Computed values

| Crystal | Symmetry | Case | Functional | Remark | Result | lab value |
|---|---|---|---|---|---|---|
| orthorhombic TiNiP | No. 62 | point defect Bᵢ | r²SCAN | - | binding energy of a single interstitial B atom -2.56 eV; effective volume of one added boron atom 7.2 Å³; total magnetic moment of the cell with one extra B atom relative to the pristine cell 0.00 μ_B | - |
| Zr3As | P42/n | (101) surface, slab: large | RPBE | - | DFT-RPBE adsorption energy E_ads of H -1.05 eV | - |
| tetragonal Cu₄MnTe₄ | No. 121 | - | r²SCAN+rVV10 | - | magnetic moment per atom 0.41 Bohr magnetons per atom | - |
| tetragonal Ga₂GeSe | No. 122 | - | HSE06+D3 | - | magnetic moment per atom 0.00 Bohr magnetons per atom | - |
| tetragonal LiHfGe | No. 129 | - | r²SCAN | - | elongation of the Wulff shape 1; flatness of the equilibrium crystal shape 1.05; percentage of total facet area from the dominant form in the equilibrium morphology 44.9 %; mean specific surface energy of the Wulff polyhedron 1.14 J/m2; formation energy of a 5-nanometer particle -0.419 eV atom⁻¹; particle sphericity from the Wulff construction 0.90 | - |
| monoclinic RbPd₃O₆ | No. 12 | - | r²SCAN | - | cell volume per atom 16.6 Å³ per atom | - |
| Ta5Co | C2/m | - | r²SCAN | - | volumetric mass density 15.81 g/cm^3; decomposition energy ΔE_d (compound minus competing phases) 60 meV atom⁻¹; atomisation energy per atom 7.45 eV atom⁻¹; density of states at the Fermi level 0.68 per eV per atom | - |
| dolomite-type Mg₀.₅Cd₀.₅CO₃ | - | - | r²SCAN+rVV10 | - | cell volume per atom 10.2 Å³ per atom | volume 10.30 Å³/atom (diffraction) |
| cubic Ca₃InO | No. 221 | (100)-oriented surface | RPBE | - | DFT-RPBE adsorption energy E_ads of H -0.61 eV | - |
| orthorhombic La₂NiSn₄ | No. 38 | - | r²SCAN | - | magnetic moment per atom 0.00 Bohr magnetons per atom | - |
| Cr2SnTeO8 | Cmmm | - | HSE06 | - | computed VBM–CBM gap 3.02 eV | - |
| cubic Al | No. 225 | - | r²SCAN+rVV10 | - | magnetic moment per atom 0.00 Bohr magnetons per atom | - |
| tetragonal Ta₄ZnB | No. 125 | (101)-oriented surface | r²SCAN | - | γ_surf 2.96 J/m2 | - |
| cubic ordered Ba₀.₂₅Sr₀.₇₅O | No. 221 | - | HSE06 | - | magnetic moment per atom 0.00 Bohr magnetons per atom | - |
| V2GaN | P63/mmc | - | r²SCAN+rVV10 | - | volumetric mass density 6.68 g/cm^3; decomposition energy ΔE_d (compound minus competing phases) 8 meV atom⁻¹; atomisation energy per atom 5.33 eV atom⁻¹; density of states at the Fermi level 0.69 per eV per atom | - |
| tetragonal Pt₈Ge | No. 139 | (100)-oriented surface | r²SCAN | - | γ_surf 1.69 J/m2 | - |
| monoclinic Ca(SeCN)₂ | No. 15 | - | DD-RSH-CAM | - | computed band gap energy E_g from DD-RSH-CAM 5.29 eV | - |
| sigma-Ni₂P₂O₇ | - | (010)-oriented surface | r²SCAN+U | - | γ_surf 0.75 J/m2 | - |
| monoclinic Li₂HfWO₆ | No. 7 | - | r²SCAN | - | volumetric mass density 7.17 g/cm^3; decomposition energy ΔE_d (compound minus competing phases) 95 meV atom⁻¹; atomisation energy per atom 6.19 eV atom⁻¹ | - |
| hexagonal DyAl₃C₃ | No. 194 | (101̄0)-oriented surface | r²SCAN | 4f levels left out | VBM depth below vacuum 3.87 eV | - |
| orthorhombic GaTaO₄ | No. 30 | - | G0W0 with spin-orbit coupling | - | computed VBM–CBM gap 5.50 eV | GaTaO4 (P2/c): band gap 4.61 eV (powder, diffuse reflectance) |
| rhombohedral As₂Te₃ | - | - | r²SCAN+D4 | - | volumetric mass density 6.20 g/cm^3; decomposition energy ΔE_d (compound minus competing phases) 19 meV atom⁻¹ | As2Te3 (monoclinic, C2/m): density 6.25 g/cm³ |
| tetragonal SrCuSeF | No. 129 | - | HSE06 | - | hole Fermi surface complexity factor (HSE06) 2.3; hole mass m_h along the lowest-mass direction with the HSE06 hybrid functional 0.64 m0; minimum same-k energy spacing between the topmost valence band and the next near the valence band maximum in HSE06 0.13 eV; assured HSE06 complexity factor for holes 2.0; assured valence-band density of states effective mass at the HSE06 level 1.46 m0 | - |
| monoclinic Cs₂GeSe₃ | No. 12 | - | HSE06+D3 | - | cell volume per atom 35.7 Å³ per atom | - |